First-principles data

r2SCAN meta-GGA gives a (11-20)-cut slab of RhPd (about 10 Å thick, with Pt for the outermost Pd) a DOS near EF (about ±0.2 eV) of 1.673 states/eV per atom.

PET-OMat-S (machine-learned potential) gives Pb4SSe2Te(11-20) [R3m, rhombohedral] (4.3 Å film) a γ_surf of 0.2 J m-2.

vdW-DF3-opt1 gives CsCl-type YAl(110) (12.6 Å film) (remark: doubtful: it includes the strain energy of another functional's geometry) a γ_surf of 1.3 J m-2.

MACE-MPA-0 (machine-learned potential) gives CdSe [Pmmn, orthorhombic] a formation energy from the elements of -0.6 eV atom⁻¹. In the lab, CdSe (P63mc) shows a formation enthalpy of -140 kJ/mol (298 K, thermochemical tables).